Simulation summary

DFT (r2SCAN) gives a (100)-oriented surface of BaPtSi3 (space group I4mm) (4.4 Å film) a work function of 3.53 eV. PBE+D3(BJ) predicts that Au4Cl3N3 (space group C2) (remark: doubtful: it includes the strain energy of another functional's geometry) has a formation energy of 0.78 eV/atom. r²SCAN+D3(BJ) gives a 2D sheet of I3La (space group R-3) (1 layer) a cleavage energy of 0.15 J/m2. DFT (PBEsol) predicts that a (110)-oriented surface of ordered Zr0.5Ti0.5Si2 (space group F222) (6.4 Å film) has a work function of 4.03 eV. DFT (r2SCAN) predicts that C6Hf5Nb (space group C2/m) (remark: doubtful: it includes the strain energy of another functional's geometry) has a formation energy of -1.12 eV/atom. MACE-MPA-0 (machine-learned potential) gives Cr substituting for Mn in MnAu (space group Pm-3m) (1 in 16) (remark: not the ground state) a substitution energy of 0.48 eV. DFT (PBEsol) predicts that Cu2Sb (space group P4/nmm) has a density of states within about 0.4 eV of the Fermi level of 0.281 states/eV per atom. DFT (PBEsol) gives BaMg2Sb2 (space group P4/nmm) a formation energy of -0.62 eV/atom. DFT-LDA predicts that a (100) film of IrPtSi2 (about 7 Å thick (on the ordered crystal's own axes), with Ru for the outermost Ir) has a density of states within about 0.2 eV of the Fermi level of 0.523 states/eV per atom. DFT (PBEsol) gives the (110) surface of VTaC2 (space group P4/mmm) (6.5 Å film) (remark: doubtful: it includes the strain energy of another functional's geometry) a surface energy of 1.70 J/m2. PET-OMAD-S (machine-learned potential) gives ordered Y2Mg0.5Zn0.5Se4 (space group F-43m) a bulk modulus of 56 GPa. hybrid DFT (HSE06) predicts that a (11-20)-oriented surface of ordered Ga0.2Al0.8P0.8As0.2 (space group R3m) (5.8 Å film) has a calculated smallest direct gap of 1.134 eV. DFT (r2SCAN) gives a neutral Mg vacancy (site 2 of 2) in MgZn2O3 (space group R3) (24-atom cell) a calculated widest gap near the Fermi level of 1.990 eV and a calculated gap between filled and empty levels of 0.000 eV. Measurements on MgZn2O3 (alloy, P63mc) find a band gap of 3.99 eV (film, optical transmission). PBE+D3(BJ) gives ordered Hf0.5Zr0.5Br3.5Cl0.5 (space group P1) a formation energy of -1.68 eV/atom. GFN1-xTB (tight binding) gives CGeSi2 (space group P-4m2) a bulk modulus of 125 GPa. DFT-LDA gives the (010) surface of AuAl (space group P21/m) (3.5 Å film) a calculated band gap of 0.00 eV. When bulk AuAl (monoclinic B31, P21/m) is measured, the band gap is 0 eV (metallic, no gap). vdW-DF-C09 predicts that an Al-on-Ni substitution in Ni2O4Si (space group Fd-3m) (1 in 8) has a net spin moment of the cell of 13 μB and a largest spin moment on one atom of 1.520 μB. HSE06@PBE predicts that ordered Mg0.25Zn0.25Cd0.5F2 (space group Immm) has a calculated band gap of 5.74 eV. HSE03 gives the (001) surface of SC16 GaAs (space group Pa-3) (10.6 Å film) an electron affinity of 3.98 eV. Measurements on GaAs (F-43m) find an electron affinity of 4.07 eV (p-type). DFT (PBE) gives the (001) surface of β-GaAlO3 (space group C2/m) (11.2 Å film) an ionization energy of 6.96 eV. PBE0@PBE gives a 2D sheet of AlBr4Tl (space group C2/m) (1 layer) an electron affinity of 3.12 eV. WC predicts that a (110)-oriented surface of CuNi2Zn (space group Fm-3m) (8.0 Å film) (remark: doubtful) has a density of states within about 0.2 eV of the Fermi level of 0.569 states/eV per atom. DFT (PBE) predicts that a (100)-oriented surface of ordered Mg0.5Zn0.5O (space group Pmn21) (9.9 Å film) has a mean distance to the nearest neighbour of 1.947 Å, a distance between the film's outermost nuclei of 8.287 Å and a shortest distance between two atoms of 1.888 Å. DFT (PBE) predicts that ordered Ta0.5Nb0.5P (space group Pc) has a shear modulus (Hill average) of 119.0 GPa, a Young's modulus (Hill average) of 297.0 GPa, a highest zone-centre vibration of the computed cell of 401.2 cm⁻¹, an energy of mixing from NbP and TaP in the I41md structure of -1.458 meV/atom, a Poisson's ratio (Hill average) of 0.248 and a longitudinal speed of sound in a polycrystal of 6.372 km/s. PBE0 predicts that a C-on-N substitution in B3Ca3LiMgN6 (space group R-3m) (1 in 12) (remark: doubtful) has a calculated widest gap near the Fermi level of 1.999 eV. LAK gives an As-on-Sn substitution in ordered Si0.5Ge0.25Sn0.25 (space group R3m) (1 in 7) (remark: doubtful) a substitution energy of 0.17 eV. DFT (r2SCAN) gives a Cu-on-Zn substitution in ordered Mg0.8Zn0.2O (space group R-3m) (1 in 4) a net spin moment of the cell of 1 μB and a largest spin moment on one atom of 0.679 μB. DFT (PBEsol) gives a Sb-on-Se substitution (site 2 of 4) in ordered TaMo0.5W0.5Se4 (space group Imm2) (12.5% Sb) a density of states within about 0.4 eV of the Fermi level of 0.344 states/eV per atom. SevenNet-l3i5 (machine-learned potential) gives CGeSi6 (space group Cm) an energy of mixing from GeSi3 and CSi3 in the Cm structure of 116.8 meV/atom. DFT (PBEsol) gives a (010)-oriented surface of CoFe (space group Cmmm) (15.9 Å film) a calculated band gap of 0.00 eV. Experimentally, bulk CoFe (phase not stated) has a band gap of 0 eV (metallic, no gap). r²SCAN+rVV10 predicts that a neutral vacant C site (next to 6 Hf) in ordered Hf0.8Zr0.2C (space group C2/m) (30-atom cell, from the pure elements) (remark: doubtful: it includes the strain energy of another functional's geometry) has a formation energy of 1.64 eV. DFT (r2SCAN) predicts that neutral C at an interstitial site in N4NbTi3 (space group P4/mmm) (32-atom cell) has a density of states within about 0.4 eV of the Fermi level of 0.394 states/eV per atom.